Calculated properties

We ran r2SCAN meta-GGA on SrMg2H6 (P-31m) (-1.5% biaxial strain in the (11-20) plane) and found that its calculated minimum direct band gap is 3.416 eV.

When glaserite-type K3YV2O8 is calculated with BEEF-vdW, the calculated minimum direct band gap is 3.397 eV.

We ran DD-r2SCANH on Li2TiTeO6 (Fm-3m) and found that its calculated minimum direct band gap is 4.317 eV and its median of the optical transition energies is 9.880 eV. Measurements on Li2TiTeO6 (Pnn2) find a band gap of 3.67 eV.

We ran DSH on CdIn2PbO6 (R3) and found that its calculated minimum direct band gap is 2.379 eV.

We ran HSE06 hybrid DFT on ordered AgMgInTe0.5Se2.5 (P1) and found that its calculated minimum direct band gap is 1.222 eV.

When AlBiO4 (Cmcm) is calculated with HSE06 hybrid DFT, the calculated minimum direct band gap is 1.888 eV.

When Ge2N2O (Cmc2_1) is calculated with r2SCAN meta-GGA, the calculated minimum direct band gap is 3.524 eV.

We ran HSE12 on AlPbO3 (P-31m) (-1% uniaxial strain along [11-20]) and found that its calculated minimum direct band gap is 1.861 eV.

We ran rVV10 on ordered NbOI0.5Br1.5 (P1) and found that its calculated minimum direct band gap is 0.881 eV.

When BaTaNbO6 (Cm) (+1.5% uniaxial strain along [001], other dimensions held) is calculated with HSE06 hybrid DFT, the calculated minimum direct band gap is 5.308 eV.

We ran HSE06 hybrid DFT on Na2MgZrS4 (P2/m) and found that its calculated minimum direct band gap is 1.996 eV.

When HfZrTi2S8 (P3m1) (-3% uniaxial strain along [11-20]) is calculated with MGGAC, the calculated minimum direct band gap is 0.803 eV.

We ran DFT-LDA on ordered Al0.25Ga0.75As0.25Sb0.75 (Pmm2) and found that its calculated minimum direct band gap is 0.322 eV.

When CsKWO2F4 (Cm) (-1.5% biaxial strain in the (001) plane) is calculated with r2SCAN meta-GGA, the calculated minimum direct band gap is 3.250 eV.

We ran CAM-B3LYP on zabuyelite (Li2CO3) (C2/c) and found that its calculated minimum direct band gap is 10.71 eV. In the lab, it shows an optical gap of 7.5 eV (roughly, between 7.1 and 7.6 eV by the onset's assumed shape, at 295 K, by reflection electron energy loss spectroscopy).

We ran TM on NaPbIrH6 (P3m1) and found that its calculated minimum direct band gap is 2.439 eV.

When barium aluminum tantalate (Fm-3m) (at 4 GPa) is calculated with DSH, the calculated minimum direct band gap is 6.425 eV.

We ran vdW-DF-C09 on TaIrSi (F-43m) (-4.5% uniaxial strain along [111]) and found that its calculated minimum direct band gap is 1.115 eV.

When MgBiO3 (R-3) (+1% biaxial strain in the (10-10) plane) is calculated with HISS, the calculated minimum direct band gap is 3.057 eV, the strain energy Es is 2.310 meV/atom and the avg. in-plane stress (+ = tension) is 2.787 GPa.

When zinc-blende boron phosphide (F-43m) is calculated with evGW0@PBEsol, the calculated minimum direct band gap is 4.459 eV. Experimentally, BP (F-43m) has a smallest direct gap of 4.25 eV (film, photo- and electroreflectance).

When Bi3AsTe6 (R3m) is calculated with r2SCAN-L, the calculated minimum direct band gap is 0.461 eV.

We ran r2SCAN meta-GGA on K2SrSnS4 (I-42m) and found that its calculated minimum direct band gap is 2.987 eV.

When ordered BeGeP1.5As0.5 (C2) is calculated with WC, the calculated minimum direct band gap is 1.096 eV.

When ordered Rb0.5Na0.5MgAs (P4mm) (on the lattice of KNaMg2As2) is calculated with DFT-LDA, the calculated minimum direct band gap is 1.044 eV.